Calculated properties

| Formula | Symmetry | Case | experiment | Method | Remark | Result |
|---|---|---|---|---|---|---|
| HfNa2BrI5 | I4mm | - | - | PET-MAD-S 1.6 (machine-learned potential) | without LO-TO splitting | highest zone-center phonon 200 cm⁻¹ |
| In2NiCa | Cmcm | - | - | optPBE-vdW | - | formation energy -0.39 eV per atom |
| Sc4AlGa3 | Cm | - | - | PET-OMAD-S (machine-learned potential) | - | volume 19.1 Å³ per atom |
| ordered NiGe0.5Si0.5 | Pmc2_1 | - | - | DFT (LDA) | - | density of states within about 0.2 eV of the Fermi level 0.249 states/eV per atom |
| GaInS3 | Cmc2_1 | +1.5% biaxial strain in the (010) plane | - | PET-OMat-S+D3(BJ) (machine-learned potential) | without LO-TO splitting | highest zone-center phonon 366 cm⁻¹ |
| HgCdPb4S4Se2 | P1 | - | - | DFT (LDA) | - | energy of mixing from Pb2CdS2Se and Pb2HgS2Se in the Cm structure 0.514 meV/atom |
| CaZrGeO5 | C2/c | - | - | DD-RSH-CAM | - | calculated smallest direct gap 7.452 eV |
| Al6TeSe5 | C2/m | - | - | DFT (LDA) | - | formation energy -0.45 eV per atom |
| GaPtTi6 | Pm-3 | - | - | PET-MAD-S 1.6 (machine-learned potential) | - | longitudinal speed of sound in a polycrystal 5.247 km/s; transverse speed of sound in a polycrystal 2.677 km/s; elastic Debye temperature 354.6 K |
| ReW2TaP4 | C2 | - | - | DFT-PBEsol | - | elastic Debye temperature 455.4 K |
| HfS2 | R-3m | - | HfS2 (P-3m1): band gap 2.06 eV (an indirect gap, at 20 K, by optical transmittance and thermoreflectance, on a single crystal) | HSEsol | - | calculated band gap 1.67 eV |
| ordered Cd0.25Hg0.75Te | Amm2 | - | - | Stillinger-Weber (force field) | - | highest zone-centre vibration of the computed cell 211.8 cm⁻¹; energy of mixing from CdTe and HgTe in the P42/mnm structure -0.343 meV/atom |
| SeAs2O6F2 | P-3 | - | - | DFT (LDA) | - | electron effective mass 0.64 electron masses |
| orthorhombic ruthenium diboride | - | - | - | DFT-HSE06 | - | density of states within about 0.2 eV of the Fermi level 0.121 states/eV per atom |
| TeSbBr | P3m1 | on the lattice of TeAsBr | - | HSE06+D3(BJ) | - | calculated band gap 0.25 eV |
| In3VO4Cl4 | Fmm2 | - | - | r2SCAN+D3(BJ) | - | density 4.451 g/cm³; mean distance to the nearest neighbour 2.197 Å; lattice constant a 6.986 Å; lattice constant b 7.952 Å; lattice constant c 16.15 Å; mean distance from the In site to its 4 nearest neighbours 2.181 Å |
| ZrCaN2 | R-3m | - | - | AM05 | - | volume 13.0 Å³ per atom |
| 1T-niobium ditelluride | P-3m1 | - | NbTe2 (monoclinic distorted 1T, C2/m): highest zone-centre phonon 254.1 cm⁻¹ (Raman spectroscopy) | vdW-DF-C09 | without LO-TO splitting | highest zone-center phonon 258 cm⁻¹ |
| CaRh2 | Fd-3m | - | - | WC | - | density of states within about 0.2 eV of the Fermi level 1.123 states/eV per atom |
| InGa2Y3N6 | C2/m | - | - | PET-MAD-S 1.6 (machine-learned potential) | - | volume 12.8 Å³ per atom |
| Zn5Ga | P-3m1 | - | - | DFT-r2SCAN | - | volume 14.9 Å³ per atom |
| LaZnSi | P-6m2 | - | - | DFT-HSE06 | - | lowest optical phonon at the zone centre (negative if imaginary) 117.5 cm⁻¹ |
| Ga3InNAs3 | Pm | - | - | DFT-HSE06 | - | calculated band gap 0.00 eV |
| YIn2Sc3N6 | Amm2 | - | - | DFT-PBEsol | - | calculated smallest direct gap 0.522 eV |